Calculations on Ag3TaS4 (space group #215) with r2SCAN yield a r2SCAN electronic dielectric constant of 4.41.
With r²SCAN+rVV10, we obtain for Cs2Sc5S6 (space group #166) a net magnetization of 0.00 Bohr magnetons per atom.
Calculations on AgZnBeAlTe4 (space group Pc) with r²SCAN+rVV10 yield a compression modulus of 53 GPa.
Calculations on palladium disulfide (space group #14) with r²SCAN+rVV10 yield a formation energy from the elements of -0.34 eV per atom. In the lab, PdS2 (Pbca) shows a formation enthalpy of -78 kJ/mol (give or take 0.044, at 298 K).